Computed values

We ran DFT-PBE on Ca3MnAg5 (R-3) and found that its magnetic moment per atom is 0.00 Bohr magnetons per atom.

We ran DFT-PBEsol on GeSiS4 (I-4) (-1% biaxial strain in the (001) plane) and found that its conduction-band effective mass is 0.73 m₀.

When Cs3Mn2F7 (I4/mmm) is calculated with PBE+U, the lattice constant a is 4.403 Å and the unit-cell parameter c is 23.71 Å.

When InAlN2 (Pmn2_1) (at 6 GPa) is calculated with HSE03, the calculated smallest valence-to-conduction band gap at the same k-point is 1.996 eV. Experiment gives Al0.5In0.5N (alloy, wurtzite, P63mc) an optical gap of 2.56 eV (film, sputtered on sapphire, degenerate n-type 10^20-10^21 cm-3, Burstein-Moss shifted).

When β-tin telluride is calculated with MACE-MPA-0 (machine-learned potential), the average volume per atom is 32.7 A^3/atom. As measured, it has a volume of 31.45 Å³/atom (diffraction).

When PtPd3CuAl3 (P4mm) is calculated with DFT-r2SCAN, the density of states N(E) averaged over approximately EF ± 0.2 eV is 0.310 states/eV per atom.

When EuNi2Au4 (C2/c) is calculated with PBE+U, the magnetic moment per atom is 0.95 Bohr magnetons per atom.

When BaPtSi (P2_13) is calculated with DFT-r2SCAN, the density of states N(E) averaged over approximately EF ± 0.4 eV is 0.251 states/eV per atom.